{"formula": "Hf3Ti3CN2", "sg": "P31m", "xc": "BEEF-vdW", "remark": "doubtful: it includes the strain energy of another functional's geometry", "heat of formation [eV per atom]": -1.0}
{"formula": "strontium scandium zirconium oxide (SrSc₂ZrO₆)", "sg": "P4/mmm", "xc": "DFT (PBEsol)", "V/N [Å3/atom]": 12}
{"formula": "potassium cobalt selenide (KCo₂Se₂)", "sg": "I4/mmm", "xc": "r2SCAN meta-GGA", "remark": "doubtful: it relaxed to a cell whose proportions differ from the given one's by over 8%", "magnetization M [μ_B/atom]": 1.0}
{"formula": "CO2", "sg": "P42/mnm", "case": "at 1.5 GPa", "xc": "r2SCAN+D3(BJ)", "V/N [Å3/atom]": 12, "experimental value": "CO2 (Pa-3) at ambient pressure: volume 14.82 Å³/atom (150 K, diffraction)"}
{"formula": "cadmium zinc sulfide (CdZn₅S₆)", "sg": "R3", "xc": "r2SCAN meta-GGA", "V/N [Å3/atom]": 20}
{"formula": "magnesium manganese(III) oxide", "sg": "R3m", "xc": "r2SCAN meta-GGA", "remark": "not the ground state", "mass per unit volume [g cm⁻³]": 4.415, "⟨dNN⟩ [Å]": 1.968, "length of lattice vector a [Å]": 5.964, "c-axis lattice parameter [Å]": 14.52, "average distance from the Mn site to its first coordination shell [Å]": 1.995}
{"formula": "Ti-Nb-Mn compound Ti₂NbMn₃", "sg": "P4/mmm", "case": "[001] axis strained uniaxially by -2.25%", "xc": "DFT (PBEsol)", "remark": "doubtful: two programs disagree under PBEsol", "index of refraction at 589 nm": 4.762, "extinction coefficient at 589 nm": 4.179}
{"formula": "MnO₆SeSr", "sg": "P312", "xc": "PBEsol+DMFT", "largest persistent d-electron local moment in the paramagnet [Bohr magnetons]": 2.939, "maximum instantaneous local moment of a d shell [Bohr magnetons]": 3.148}